Calculated properties

ordered Sn$_{0.2}$Si$_{0.8}$C (space group No. 156)
functional: DFT (PBE)
lattice constant a: 3.193 Å
lattice constant c: 13.14 Å

Sr$_3$Ti$_2$RuO$_9$ (space group No. 164)
functional: DFT (PBEsol)
lattice constant a: 5.505 Å
lattice constant c: 6.746 Å
density: 5.661 g/cm³
mean distance to the nearest neighbour: 2.104 Å
mean distance from Ti to its 6 nearest neighbours: 1.943 Å

InGa$_2$Al$_3$Sb$_6$ (space group No. 5)
functional: DFT (PBE)
lattice constant a: 14.05 Å
lattice constant b: 6.286 Å
lattice constant c: 8.902 Å
density: 4.744 g/cm³
mean distance to the nearest neighbour: 2.705 Å
β of the conventional cell: 108.4 °

ordered AlP$_{0.8}$As$_{0.2}$ (space group No. 8)
functional: DFT (r2SCAN)
lattice constant a: 6.749 Å
lattice constant b: 19.49 Å
lattice constant c: 3.899 Å

ordered Ga$_{0.5}$Al$_{0.5}$N (space group No. 8), point defect Ge$_{\mathrm{Ga}}$ (site 3 of 3), 1 out of 9
functional: DFT (PBE)
lattice constant a: 11.71 Å
lattice constant b: 3.183 Å
lattice constant c: 7.551 Å
mean distance from the doped site to its 4 nearest neighbours: 1.950 Å
change in volume per atom: 1.127 %

osmium trioxide (space group No. 221)
functional: DFT (PBE)
lattice constant a: 3.757 Å

Cd3Zn3S4Se2 (space group P3m1), Ag substituting for Zn (next to 4 S), 1 in 9
functional: DFT (PBE)
lattice constant a: 4.090 Å
lattice constant c: 20.21 Å
mean distance from the doped site to its 4 nearest neighbours: 2.570 Å
change in volume per atom: 0.633 %

Ti$_6$AlSiC$_4$ (space group No. 187)
functional: DFT (r2SCAN)
lattice constant a: 3.070 Å
lattice constant c: 18.14 Å

Ba$_2$PbHfO$_6$ (space group No. 225), point defect Ta$_{\mathrm{Pb}}$, 1 out of 4
functional: DFT (r2SCAN)
lattice constant a: 8.447 Å
mean distance from the doped site to its 6 nearest neighbours: 2.028 Å
change in volume per atom: 0.033 %

GeSi$_2$N$_4$ (space group No. 6), point defect Fe$_{\mathrm{Si}}$ (site 1 of 4), 1 out of 8
functional: DFT (PBEsol)
lattice constant a: 7.781 Å
lattice constant b: 2.986 Å
lattice constant c: 7.861 Å
mean distance from the doped site to its 4 nearest neighbours: 1.831 Å
change in volume per atom: 1.641 %

germanium nitride (space group No. 220), point defect C$_{\mathrm{N}}$, 1 out of 16
functional: DFT (PBEsol)
lattice constant a: 6.832 Å
mean distance from the doped site to its 3 nearest neighbours: 1.900 Å
change in volume per atom: 1.037 %

VSiC$_2$ (space group No. 156), point defect P$_{\mathrm{C}}$ (next to 1 Si and 3 V), 5.56% P-doped
functional: DFT (PBE)
lattice constant a: 3.129 Å
lattice constant c: 5.372 Å
mean distance from the doped site to its 4 nearest neighbours: 2.284 Å
change in volume per atom: 2.238 %

Au$_2$CuSn$_3$ (space group No. 164)
functional: DFT (PBEsol)
lattice constant a: 4.268 Å
lattice constant c: 16.00 Å
density: 10.70 g/cm³
mean distance to the nearest neighbour: 2.698 Å
shortest distance between two atoms: 2.585 Å

C14 Mg2Y (space group P63/mmc)
functional: DFT (PBEsol)
lattice constant a: 6.002 Å
lattice constant c: 9.744 Å
experiment: a = 6.037, c = 9.752 Å (diffraction)

Li$_3$Ag$_3$Cl$_5$Br (space group No. 156), point defect Cu$_{\mathrm{Ag}}$ (site 1 of 3), 1 out of 9
functional: DFT (PBEsol)
lattice constant a: 3.710 Å
lattice constant c: 18.67 Å
mean distance from the doped site to its 6 nearest neighbours: 2.595 Å
change in volume per atom: -1.261 %

ordered Mg$_{0.5}$Zn$_{0.5}$O (space group No. 115), point defect Al$_{\mathrm{Mg}}$, 1 out of 8
functional: DFT (PBE)
lattice constant a: 3.281 Å
lattice constant c: 4.562 Å
mean distance from the doped site to its 4 nearest neighbours: 1.814 Å
change in volume per atom: 0.064 %

PbGeO4 (space group Cmmm)
functional: DFT (PBE)
lattice constant a: 6.707 Å
lattice constant b: 6.851 Å
lattice constant c: 3.178 Å

dicobalt phosphide (space group No. 62)
functional: DFT (PBEsol)
lattice constant a: 5.411 Å
lattice constant b: 3.469 Å
lattice constant c: 6.532 Å
density: 8.064 g/cm³
mean distance to the nearest neighbour: 2.164 Å
shortest distance between two atoms: 2.127 Å
experiment: a = 5.646, b = 3.513, c = 6.608 Å (diffraction, on the paper's own axes), density 7.55 g/cm³ (theoretical density)

ReMo$_{3}$S$_{8}$ (space group Pmm2), As$_{S}$ (site 3 of 4), 6.25% As-doped
functional: r2SCAN+D3(BJ)
lattice constant a: 3.174 Å
lattice constant b: 12.36 Å
lattice constant c: 5.482 Å
mean distance from the doped site to its 3 nearest neighbours: 2.538 Å
change in volume per atom: 0.664 %

ordered Si$_{0.5}$Ge$_{0.25}$Sn$_{0.25}$ (space group No. 156)
functional: DFT (PBE)
lattice constant a: 4.117 Å
lattice constant c: 6.783 Å

cubic barium stannate, point defect Rb$_{\mathrm{Ba}}$, 1 out of 7
functional: DFT (PBEsol)
lattice constant a: 4.137 Å
mean distance from the doped site to its 12 nearest neighbours: 2.997 Å
change in volume per atom: 0.178 %

HfWN2 (space group P-6m2), Cl substituting for N, 1 in 18
functional: DFT (PBEsol)
lattice constant a: 3.005 Å
lattice constant c: 5.593 Å
mean distance from the doped site to its 6 nearest neighbours: 2.494 Å
change in volume per atom: 2.995 %

Co$_4$AlSiO$_8$ (space group No. 119), point defect Zn$_{\mathrm{Co}}$, 1 out of 8
functional: DFT (PBE)
lattice constant a: 5.823 Å
lattice constant c: 8.213 Å
mean distance from the doped site to its 6 nearest neighbours: 2.104 Å
change in volume per atom: 0.453 %

TaW2N3 (space group R32), Bi substituting for Ta, under +2% of biaxial strain in the (0001) plane, 1 in 4
functional: DFT (PBEsol)
lattice constant a: 5.082 Å
lattice constant c: 8.750 Å
mean distance from the doped site to its 6 nearest neighbours: 2.422 Å
change in volume per atom: 3.060 %

Mg$_3$SbBi (space group No. 156), point defect In$_{\mathrm{Mg}}$ (next to 3 Bi and 3 Sb), biaxial ε$_∥$ = -0.8% on (0001), doping level 1/18
functional: DFT (PBEsol)
lattice constant a: 4.566 Å
lattice constant c: 7.337 Å
mean distance from the doped site to its 6 nearest neighbours: 3.170 Å
change in volume per atom: 0.649 %

Sn$_3$GeS$_4$Se$_4$ (space group No. 156)
functional: PBE+D3(BJ)
lattice constant a: 7.394 Å
lattice constant c: 5.885 Å
density: 5.202 g/cm³
mean distance to the nearest neighbour: 2.567 Å
mean spacing of the layers: 5.885 Å

thallium bismuth selenide (space group No. 166), +2% biaxial strain in the (0001) plane, indexed on the ordered cell
functional: DFT (PBEsol)
lattice constant a: 4.322 Å
lattice constant c: 21.81 Å
experiment: unstrained TlBiSe2 (R-3m): a = 4.25, c = 22.3 Å (x-ray diffraction)

ordered Mg$_2$Si$_{0.5}$Ge$_{0.5}$ (space group No. 166)
functional: DFT (PBE)
lattice constant a: 4.517 Å
lattice constant c: 22.10 Å
density: 2.524 g/cm³
mean distance to the nearest neighbour: 2.759 Å
shortest distance between two atoms: 2.753 Å

ScVSi$_2$S$_2$ (space group No. 99)
functional: DFT (PBEsol)
lattice constant a: 3.418 Å
lattice constant c: 7.669 Å
density: 4.006 g/cm³
mean distance to the nearest neighbour: 2.504 Å
mean distance from Sc to its 9 nearest neighbours: 2.702 Å

lanthanum oxide (space group No. 191), +2% biaxial strain in the (0001) plane
functional: DFT (PBEsol)
lattice constant a: 6.425 Å
lattice constant c: 3.233 Å

tin(II) bromide (space group No. 62)
functional: rev-vdW-DF2
lattice constant a: 8.466 Å
lattice constant b: 4.201 Å
lattice constant c: 10.46 Å
experiment: a = 8.394, b = 4.237, c = 10.525 Å (X-ray powder diffraction, on the paper's own axes)

Ni$_3$Al$_5$ (space group No. 12)
functional: DFT (PBEsol)
lattice constant a: 9.319 Å
lattice constant b: 5.416 Å
lattice constant c: 4.399 Å